DFT results

TiRhCoCu (#47)
functional: PBEsol+DMFT
largest paramagnetic-state d-shell local moment at long times: 0.492 Bohr magnetons
instantaneous d-shell moment (maximum over sites): 1.591 Bohr magnetons
ratio of the quasiparticle effective mass to the band mass: 1.622

Ag2SbAlTe4 (#5)
functional: HLE16
remark: doubtful
CBM effective mass: 3.09 m0

4H-germanium, shear strain of +1.5% between the [11-20] and [1-100] directions
functional: TPSS
589 nm extinction coefficient: 2.033
optical constant n at 193 nm: 0.794
193 nm extinction coefficient: 2.548
experimental value: unstrained Ge (Fd-3m): refractive index = 4.2 (at 2100 nm)

Ta3Ru (#123), biaxial ε∥ = -1.5%, (001) plane
functional: MACE-MPA-0 (machine-learned potential)
total energy per atom referenced to zero strain: 10.62 meV atom⁻¹
average in-plane normal stress (+ tensile, − compressive): -6.584 GPa

LuFeC2 (#129)
functional: mBEEF
average DOS within approximately ±0.2 eV of the Fermi level: 0.409 states/eV per atom
spin polarisation in the vicinity of the Fermi level: -29.86 %
maximum spin magnetic moment on a single atom: 1.999 Bohr magnetons

C7H7ClO4 (#2), biaxial ε∥ = +1.5%, (010) plane
functional: HSE06+D3
a: 3.825 Å
lattice constant b: 8.004 Å
lattice parameter c: 13.18 Å
mass density: 1.593 g cm⁻³
average nearest-neighbor distance ⟨dNN⟩: 1.147 Å
shortest Cl–neighbor distance in the first coordination shell: 1.722 Å
experimental value: C7H7ClO4 (P-1): a = 3.729, b = 8.243, c = 13.056 Å (single crystal, 120 K, single-crystal diffraction, on the paper's own axes)

C6H12N2S4 (#2)
functional: MN15
calculated VBM–CBM gap: 3.12 eV

magnesium monoxide (#160)
functional: PBE0-1/3
calculated VBM–CBM gap: 6.74 eV
experimental value: MgO (phase not stated): band gap = 7.8 eV (bulk value, approximate)

Hf3VN (#221)
functional: PET-OMat-S (machine-learned potential)
lowest q = 0 optical phonon frequency ν_opt (minus sign if imaginary): 114.2 1/cm

Pb4SnS3Se2 (#139)
functional: r2SCAN+SOC
volume per atom: 27.1 Å3/atom

Cs2AgAuCl6 (I4/mmm), +0.8% uniaxial strain along [001]
functional: optB88-vdW
hole effective mass (harmonic mean over directions): 0.363 m0

HfOI2 (#160), pressure: 0.5 GPa
functional: r2SCAN+D3(BJ)
volume per atom: 23.5 Å3/atom

PdSn6 (#123)
functional: SOGGA
calculated VBM–CBM gap: 0.00 eV

CaIn (#221)
functional: rSCAN
volume per atom: 28.4 Å3/atom

stannous selenide (#194)
functional: TM
volume per atom: 26.1 Å3/atom
experimental value: SnSe (Fm-3m): volume = 27.27 Å³/atom (diffraction)

C15 ZrFe2 (Fd-3m)
functional: MACE-MPA-0 (machine-learned potential)
heat of formation: -0.29 eV atom⁻¹
experimental value: formation enthalpy = -75 kJ/mol (give or take 0.021, at 298 K, from a review of thermodynamic studies)

Zr3TiSe8 (Cmmm), -1.5% uniaxial strain along [010]
functional: sX-LDA
calculated VBM–CBM gap: 0.16 eV

Mg2Nb2O7 (#12)
functional: r2SCAN meta-GGA
strong optical absorption onset E_onset at 10 μm⁻¹: 4.495 eV
R(589 nm): 11.47 %
optical constant n at 589 nm: 2.025
589 nm extinction coefficient: 0.000
optical constant n at 193 nm: 2.128
193 nm extinction coefficient: 0.653

PbSbSe2I (C2/m), at 6 GPa
functional: DFT (PBEsol)
hole effective mass (harmonic mean over directions): 0.380 m0

Ti2Pt3S3Se7 (#156)
functional: r2SCAN+D3(BJ)
a: 3.608 Å
lattice parameter c: 27.82 Å
mass density: 7.043 g cm⁻³
average nearest-neighbor distance ⟨dNN⟩: 2.482 Å
shortest Ti–neighbor distance in the first coordination shell: 2.450 Å
longest Ti bond length in the first coordination shell: 2.583 Å

AuBiAs (#198)
functional: DFT (PBEsol)
volume per atom: 23.5 Å3/atom

InPb2 (#139)
functional: r2SCAN meta-GGA
remark: doubtful
Fermi-surface average of vF: 11.73 10⁵ m/s

Ba2RuZnN (#123)
functional: GAM
volume per atom: 26.9 Å3/atom

Nb2Ge (#139)
functional: DFT (PBEsol)
remark: without LO-TO splitting
top zone-centre optical mode: 216 1/cm